Computed values

According to HSE03, MgLaIrGe₂ (space group I-4m2) (remark: without LO-TO splitting) has a maximum zone-center phonon frequency (no LO-TO splitting) of 314 cm⁻¹.
According to GGA-PBEsol, WMo₂Pt (space group P4₂/mmc) (remark: without LO-TO splitting) has a maximum zone-center phonon frequency (no LO-TO splitting) of 269 cm⁻¹.
According to GGA-PBEsol, Cu₂CdIn₂Se₅ (space group Cm) (remark: without LO-TO splitting) has a maximum zone-center phonon frequency (no LO-TO splitting) of 222 cm⁻¹.
According to GGA-PBEsol, Ti₄GaGe (space group P-6m2) (cell parameters taken from Ti₄GaSn) (remark: without LO-TO splitting) has a maximum zone-center phonon frequency (no LO-TO splitting) of 280 cm⁻¹.
According to r²SCAN, HfCoNiSi₃ (space group R3m) (biaxially strained by -0.5% in the (0001) plane) (remark: without LO-TO splitting) has a maximum zone-center phonon frequency (no LO-TO splitting) of 353 cm⁻¹.
According to GGA-PBEsol, RhNiCu₂ (space group Pmm2) (remark: without LO-TO splitting) has a maximum zone-center phonon frequency (no LO-TO splitting) of 263 cm⁻¹.
At the r²SCAN+D3(BJ)-ATM level, K₅NaO₂Po (space group P4/mmm) (remark: without LO-TO splitting) shows a maximum zone-center phonon frequency (no LO-TO splitting) of 433 cm⁻¹.
According to GGA-PBEsol, Mg2SnTe2Se2 (space group P2) (at 6 GPa) (remark: without LO-TO splitting) has a maximum zone-center phonon frequency (no LO-TO splitting) of 352 cm⁻¹.
At the PET-OMat-S (machine-learned potential) level, HfCo₂Cu (space group P4/mmm) (remark: without LO-TO splitting) shows a maximum zone-center phonon frequency (no LO-TO splitting) of 238 cm⁻¹.
At the GGA-PBEsol level, iridium(IV) sulfide (space group P4₂/mnm) (remark: without LO-TO splitting) shows a maximum zone-center phonon frequency (no LO-TO splitting) of 487 cm⁻¹.
At the PET-OMat-S (machine-learned potential) level, Ga₃AlAs₂Bi₂ (space group Pmm2) (remark: without LO-TO splitting) shows a maximum zone-center phonon frequency (no LO-TO splitting) of 311 cm⁻¹.
According to GGA-PBEsol, ZrGeO4 (space group Cmmm) (remark: without LO-TO splitting) has a maximum zone-center phonon frequency (no LO-TO splitting) of 781 cm⁻¹. Experiment gives ZrGeO4 (I41/a) a highest zone-centre phonon of 802 cm⁻¹ (powder, Raman spectroscopy).